Simulation summary

Task: estimate the GFN1-xTB (tight binding) result for a two-dimensional (2D) nanosheet of MoSSe.
Answer: calculated minimum direct band gap 1.366 eV

Task: estimate the PBEsol result for LaNi2Ge2 (space group I4/mmm).
Answer: DOS near EF (about ±0.2 eV) 0.783 states/eV per atom, isotropically averaged Drude plasma energy 4.527 eV, bare in-plane plasma frequency ωp,ab 4.120 eV, intraband plasma energy for polarisation parallel to the c axis 5.246 eV, ρ0λ averaged over transport directions 11.64 10⁻¹⁶ Ω m² and ρ0λ within the basal plane 13.00 10⁻¹⁶ Ω m²

Q: What does PBE give for rutile hafnia?
A: The cell volume per atom is 13 A^3/atom.
In experiments on HfO2 (P21/c), the volume is 11.53 Å³/atom (diffraction).

Task: estimate the r2SCAN result for AgCu5I6 (space group Pm).
Answer: calculated VBM–CBM gap 1.5 eV

Q: What does PBE give for orthorhombic strontium hydride (-2.4% biaxial strain in the (001) plane)?
A: The hole effective mass (harmonic mean over directions) is 2.845 m_e, the strain energy is 4.427 meV per atom and the ⟨σ∥⟩ (tension positive) is -1.916 GPa.

Task: estimate the PBE+D3(BJ) result for Mo4SSeTe6 (space group Pm) (-1% uniaxial strain along [010]).
Answer: electron band mass 0.51 m_e

Q: What does SevenNet-0 (machine-learned potential) give for LaLuO3 (space group P3m1) (-2.4% biaxial strain in the (0001) plane, other dimensions held) (remark: without LO-TO splitting)?
A: The maximum zone-center phonon frequency (no LO-TO splitting) is 530 cm⁻¹.

Q: What does PET-OMat-S (machine-learned potential) give for CdPbSTe (space group R3m)?
A: The Voigt–Reuss–Hill shear modulus is 3.35 GPa, the E_VRH is 9.74 GPa, the elastic stiffness c11 is 43.68 GPa, the elastic stiffness c12 is 35.99 GPa, the elastic stiffness c13 is 29.66 GPa and the elastic stiffness c33 is 36.44 GPa.

Q: What does PBEsol give for chromium monosilicide (space group P63/mmc) (spins alternating (11-20) planes)?
A: The DOS near EF (about ±0.4 eV) is 0.893 states/eV per atom and the largest atomic spin magnetic moment is 1.237 μ_B.

Task: estimate the r2SCAN result for YTaO4 (space group I-4m2).
Answer: length of lattice vector a 3.994 Å, unit cell dimension c 11.10 Å, ρ_calc 6.266 g/cm³, average distance from each atom to its closest neighbor 2.015 Å, d_min(Y–first shell) 2.153 Å and maximum distance from Y to its first-shell neighbors 2.153 Å
Experimentally, YTaO4 (phase not stated) has a density of 7.5 g/cm³ (Nb-activated phosphor).

Task: estimate the PBE result for cinnabar-type mercuric telluride.
Answer: calculated minimum direct band gap 0.559 eV
In the lab, HgTe (F-43m) shows a band gap of 0 eV (a semimetal, at an unstated temperature).

Task: estimate the SevenNet-l3i5 (machine-learned potential) result for MnCoFe3Ni3 (space group P-4m2) (remark: not the ground state).
Answer: bulk modulus K 98 GPa

Q: What does HSEsol give for Rb2NiTe2 (space group Immm) (+4.5% shear strain between [100] and [010])?
A: The calculated minimum direct band gap is 2.114 eV.

Task: estimate the PBEsol result for TiVFe2 (space group P4/mmm) (+2.4% uniaxial strain along [001]).
Answer: DOS near EF (about ±0.2 eV) 0.908 states/eV per atom, mean magnitude of the group velocity on the Fermi surface 2.537 10⁵ m/s, DOS spin polarization near EF 55.30 %, largest atomic spin magnetic moment 0.529 μ_B, strain energy 4.011 meV per atom and uniaxial stress (tension positive) 4.638 GPa

Q: What does LDA give for Mg2CdSn5Se8 (space group Pm)?
A: The hole effective mass (harmonic mean over directions) is 0.619 m_e.

Task: estimate the r2SCAN result for Y2SiGeO7 (space group Cm).
Answer: electron band mass 0.49 m_e

Task: estimate the WC result for GeSiO4 (space group Cmmm).
Answer: cell volume per atom 9 A^3/atom

Q: What does LDA give for TaVS5 (space group Pm)?
A: The DOS near EF (about ±0.2 eV) is 0.493 states/eV per atom.

Q: What does LAK give for ordered Mg0.6Zn0.4O (space group R-3m) (at 4 GPa)?
A: The hole effective mass (harmonic mean over directions) is 1.259 m_e.

Q: What does LDA (VWN) give for RuIn3 (space group P42/mnm) (+3% uniaxial strain along [001])?
A: The calculated VBM–CBM gap is 0.3 eV.

Q: What does MACE-MPA-0 (machine-learned potential) give for VTa2C3 (space group P-3m1)?
A: The cell volume per atom is 10 A^3/atom.

Q: What does r2SCAN+rVV10 give for SnSb2O6 (space group R3)?
A: The ΔHf is -1.4 eV atom⁻¹.

Task: estimate the PBEsol result for half-Heusler YPdBi (space group F-43m).
Answer: cell volume per atom 24 A^3/atom

Task: estimate the optB88-vdW result for beta-PbO (space group Pbcm).
Answer: calculated VBM–CBM gap 2.1 eV
Measurements on PbO (Pbcm) find a band gap of 2.7 eV (orthorhombic, indirect).